Simulation summary

When Br1 N1 Ti1 in R-3m (biaxially strained by +1.5% in the (0001) plane) is calculated with GW (G0W0@HSE06), the theoretical lowest direct bandgap is 2.611 eV.
When Co1 F6 Sc1 in R-3 is calculated with r2SCAN, the spin polarization near the Fermi level is -100 % and the largest local magnetic moment (spin contribution) is 3.254 μB.
When Mo3 Ta1 in Immm (under uniaxial strain of +1% in the [001] direction) is calculated with r2SCAN, the electronic DOS in a window of about ±0.2 eV centered on the Fermi energy is 0.444 states/eV per atom, the average electron speed at the Fermi level is 7.645 10⁵ m/s, the E_strain is 1.404 meV/atom and the uniaxial stress σ (positive in tension) is 2.769 GPa.
We ran PBEsol on Ge4 Ni4 Ti3 in Immm (biaxially strained by -0.5% in the (001) plane) and found that its electronic DOS in a window of about ±0.4 eV centered on the Fermi energy is 0.599 states/eV per atom, its E_strain is 1.002 meV/atom and its half-trace of the in-plane stress tensor (compression negative) is -1.701 GPa.
We ran r2SCAN on Au1 Y4 Zn1 in P4/mmm and found that its ρ_calc is 6.361 g/cm³, its average nearest-neighbor distance is 3.071 Å, its unit-cell edge length a is 3.571 Å, its unit-cell parameter c is 12.65 Å and its mean bond length between the Au site and its 8 nearest neighbours is 3.085 Å.
When Al2 Ga1 Sb3 in P3m1 (P3m1 ordering, 33% unlike pairs) is calculated with PET-OMat-S (machine-learned potential), the formation enthalpy is -0.1 eV per atom.
We ran PBEsol on Co1 O6 P1 Sr2 in Fm-3m and found that its volume is 10 A^3/atom.
We ran MS0 on As2 P1 Te3 in P-3m1 and found that its electronic DOS in a window of about ±0.4 eV centered on the Fermi energy is 0.186 states/eV per atom.
When half-Heusler ZrPdPb is calculated with GLLB-SC, the theoretical lowest direct bandgap is 1.056 eV.
We ran r2SCAN on Ba2AuO2I in R-3m and found that its theoretical band gap Eg is 2.5 eV.
We ran r2SCAN on Ba5Ga5Cd in P-6m2 and found that its ρ_calc is 5.446 g/cm³, its average nearest-neighbor distance is 3.122 Å, its unit-cell edge length a is 6.002 Å, its unit-cell parameter c is 11.21 Å and its mean bond length between the Cd site and its 5 nearest neighbours is 3.596 Å.
When quaternary Heusler CrFeCoGe is calculated with MACE-MPA-0 (machine-learned potential), the lowest Γ-point phonon frequency excluding acoustic modes (imaginary reported as negative) is 172.3 cm⁻¹.
We ran HSE06+D3(BJ) on C2 Cl4 N3 P1 in Cmcm (under 2 GPa) and found that its theoretical band gap Eg is 4.7 eV.
When Ba1 I1 Se1 in Immm is calculated with HSE06, the volume is 42 A^3/atom.
When Al1 Cu4 Mg3 in I4/mmm is calculated with SG4, the formation enthalpy is -0.1 eV per atom.
When Fe2TeS6 in P42/mnm is calculated with r2SCAN, the magnetic moment is 0.7 Bohr magnetons per atom.
We ran r2SCAN on Sc4AsSe4 in C2/m and found that its bulk modulus is 64 GPa.
When Cu2 O3 Sr1 in Cmmm (shear strain of +1.2% between the [001] and [010] directions) is calculated with MVS, the theoretical band gap Eg is 0.0 eV.
When Al1 Au1 S2 in P42/m is calculated with HSE06, the theoretical band gap Eg is 4.5 eV.
When Ge2 Np1 Rh2 in I4/mmm is calculated with r2SCAN, the electronic DOS in a window of about ±0.2 eV centered on the Fermi energy is 0.570 states/eV per atom, the spin polarization near the Fermi level is 26.12 % and the largest local magnetic moment (spin contribution) is 3.898 μB.
We ran PBEsol on h-WO3 in P6/mmm (remark: doubtful) and found that its hole conductivity effective mass (directional harmonic mean) is 1.865 mₑ.
When Al5 Co2 Ni1 in I4mm (under uniaxial strain of +2.4% in the [100] direction) is calculated with PBEsol, the electronic DOS in a window of about ±0.2 eV centered on the Fermi energy is 0.472 states/eV per atom, the E_strain is 1.784 meV/atom and the uniaxial stress σ (positive in tension) is 2.425 GPa.
We ran HSE06 on As3 Fe2 Ti2 Zr2 in P1 and found that its theoretical band gap Eg is 0.0 eV.
When Li2SnO3 in Cmc21 is calculated with r2SCAN, the formation enthalpy is -2.0 eV per atom.
When Na1 S1 in Cmce (shear strain of +0.75% between the [100] and [010] directions) is calculated with HSE06, the average nearest-neighbor distance is 2.449 Å, the d_min(S–first shell) is 2.115 Å and the longest S bond length in the first coordination shell is 2.115 Å.
When rock-salt KBr (under uniaxial strain of +1.5% in the [111] direction) is calculated with DD-RSH-CAM, the theoretical band gap Eg is 7.6 eV. Experimentally, unstrained KBr (Fm-3m) has a band gap of 7.4 eV.
We ran HSE06 on Pb5 Se6 Sn1 in P-3m1 and found that its volume is 29 A^3/atom.
We ran PET-OMAD-S (machine-learned potential) on Al1 O4 Pt1 in Pmmm and found that its ΔE vs. I41md order is 117.9 meV/atom.
When Al1 In1 Pt2 Ta2 in P-4m2 is calculated with r²SCAN+rVV10 (remark: doubtful), the hole conductivity effective mass (directional harmonic mean) is 0.224 mₑ.
We ran mBJ on H5 Ir1 Sr2 in I4mm (remark: doubtful) and found that its average electron effective mass is 1.21 mₑ.
We ran r2SCAN on Ge1 Ni2 Si3 Ti4 in Amm2 and found that its ρ_calc is 5.530 g/cm³, its average nearest-neighbor distance is 2.400 Å, its unit-cell edge length a is 3.866 Å, its b lattice parameter is 8.512 Å, its unit-cell parameter c is 8.498 Å and its mean bond length between the Ni site and its 4 nearest neighbours is 2.327 Å.
We ran r²SCAN+D3(BJ) on S2 Ta1 in R-3m (under uniaxial strain of +3.6% in the [11-20] direction) and found that its electronic DOS in a window of about ±0.2 eV centered on the Fermi energy is 0.533 states/eV per atom, its E_strain is 11.38 meV/atom and its uniaxial stress σ (positive in tension) is 5.196 GPa.